Task: estimate the r2SCAN+D3(BJ)-ATM result for tetragonal GaMg2CsSe4 [No. 121].
Answer: theoretical smallest direct gap 1.889 eV

Task: estimate the HISS result for C [Fd-3m].
Answer: theoretical smallest direct gap 7.865 eV
In the lab, C (Fd-3m) shows a smallest direct gap of 7.02 eV (diamond, single crystal, 295 K, reflectance).

Task: estimate the SCAN result for cubic OsVLiSi [No. 216].
Answer: theoretical smallest direct gap 1.104 eV

Q: What does HISS give for TlIn3H4S4 [P1]?
A: The theoretical smallest direct gap is 2.497 eV.

Task: estimate the mBEEF result for InAlGa2TeSe3 [Cm] (+1.6% biaxial strain in the (100) plane, other dimensions held).
Answer: theoretical smallest direct gap 0.998 eV

Q: What does mBJ give for tetragonal Li2MgSiTe4 [No. 121]?
A: The theoretical smallest direct gap is 2.036 eV.

Q: What does DD-r2SCANH give for monoclinic CuAuK2Se2 [No. 12]?
A: The theoretical smallest direct gap is 3.015 eV.

Q: What does DFT-LDA give for hexagonal AlAuO2 [No. 194] (at the lattice parameters of AuRhO2)?
A: The theoretical smallest direct gap is 2.057 eV.

Q: What does GGA-PBEsol give for tetragonal Ac2SeSBr2 [No. 115] ((001) in-plane biaxial strain of +1.5%, no out-of-plane cell relaxation)?
A: The theoretical smallest direct gap is 3.132 eV.

Q: What does HSE06 hybrid DFT give for tetragonal AlIn5Sb6 [No. 115]?
A: The theoretical smallest direct gap is 0.587 eV.

Task: estimate the HSE06 hybrid DFT result for orthorhombic AlAgSTe [No. 24] (at the lattice parameters of AgGaSTe).
Answer: theoretical smallest direct gap 2.092 eV

Task: estimate the HISS result for monoclinic SnCdAg2S3Se [No. 8].
Answer: theoretical smallest direct gap 1.683 eV, hole mass (harmonic mean over directions) 0.432 m_e, shear modulus (Hill average) 16.76 GPa, Young's modulus (Hill average) 45.66 GPa, Poisson's ratio (Hill average) 0.362 and longitudinal speed of sound in a polycrystal 3.897 km/s

Task: estimate the HSE06 hybrid DFT result for huanzalaite (WMgO4).
Answer: theoretical smallest direct gap 4.882 eV
When it is measured, the band gap is 4.95 eV (77 K, excitation threshold of thermally stimulated luminescence).

Task: estimate the AM05 result for monoclinic MgNaRbO2 [No. 15] (at 10 GPa).
Answer: theoretical smallest direct gap 3.515 eV

Task: estimate the GW (G0W0@r2SCAN) result for rhombohedral GeAs2Te4 [No. 166] (+2.4% (0001) biaxial strain) (remark: doubtful).
Answer: theoretical smallest direct gap 0.381 eV

Q: What does HSEsol give for cubic TiCaF6 [No. 225]?
A: The theoretical smallest direct gap is 7.233 eV.

Q: What does GGA-PBEsol give for gamma-PbCsI3 (+1% (001) biaxial strain)?
A: The theoretical smallest direct gap is 2.406 eV.

Task: estimate the WC result for triclinic RbSbCl3F [No. 1].
Answer: theoretical smallest direct gap 3.298 eV

Q: What does HSE06 hybrid DFT give for rhombohedral Bi2Ag3Rb2Fr [No. 166]?
A: The theoretical smallest direct gap is 1.712 eV.

Task: estimate the HISS result for trigonal SnHf2S4Se2 [No. 156].
Answer: theoretical smallest direct gap 2.384 eV

Q: What does HSE06 hybrid DFT give for tetragonal PbSn2Si5 [No. 111]?
A: The theoretical smallest direct gap is 0.544 eV.

Q: What does OFR2 give for MgGa2GeN4 [I-42m] (on the lattice of MgAl2GeN4)?
A: The theoretical smallest direct gap is 2.395 eV.

Q: What does PBEsol+D3(BJ) give for CdZnSSe [Pmm2] (+2.4% biaxial strain in the (001) plane)?
A: The theoretical smallest direct gap is 0.881 eV.
Experimentally, Cd0.5Zn0.5S0.5Se0.5 (wurtzite, P63mc) has a band gap of 2.45 eV (film, 300 K, optical transmission).

Task: estimate the r2SCAN meta-GGA result for orthorhombic V2ZnO6 [No. 38] (at 2 GPa).
Answer: theoretical smallest direct gap 1.941 eV
As measured, V2ZnO6 (C2/m) at ambient pressure has a smallest direct gap of 2.6 eV (powder, diffuse reflectance).

Task: estimate the B3LYP result for tetragonal LaSeBr [No. 129].
Answer: theoretical smallest direct gap 2.044 eV

Task: estimate the HSE12s result for cubic ordered Sc0.75Al0.25N [No. 221].
Answer: theoretical smallest direct gap 1.611 eV

Task: estimate the r2SCAN+SOC result for MgCaGe2P4 [I-4].
Answer: theoretical smallest direct gap 1.324 eV

Task: estimate the GW (G0W0@HSE06) result for tetragonal TaScO4 [No. 109].
Answer: theoretical smallest direct gap 5.657 eV

Q: What does HSE06+D3(BJ) give for rhombohedral ordered GaTe0.5S0.5 [No. 160]?
A: The theoretical smallest direct gap is 1.213 eV.

Q: What does HSE06 hybrid DFT give for BaHBrCl [Pm] (at 1 GPa)?
A: The theoretical smallest direct gap is 6.364 eV.

Task: estimate the HSE06 hybrid DFT result for CaBeF4 [I41/a] (+5.4% shear strain between [110] and [001]).
Answer: theoretical smallest direct gap 10.35 eV, energy relative to the unstrained cell 4.192 meV/atom and shear stress 2.255 GPa

Task: estimate the HSE06 hybrid DFT result for tetragonal GaPt2Zr2Sb [No. 122] (at 2 GPa).
Answer: theoretical smallest direct gap 1.454 eV